Computed values

Experimentally, ThNF (R-3m) has a band gap of 3.0 eV (approximate experimental value). We ran HSE06 on ThNF (F-43m, no. 216) and found that its calculated Eg (direct) is 5.01 eV and its density ρ is 9.66 g/cm³.

When Cs2HgF4 (I4/mmm, no. 139) is calculated with HSE06, the calculated Eg (direct) is 5.25 eV, the density ρ is 5.63 g/cm³ and the formation energy ΔEcp relative to the most competing phases is -21 meV per atom.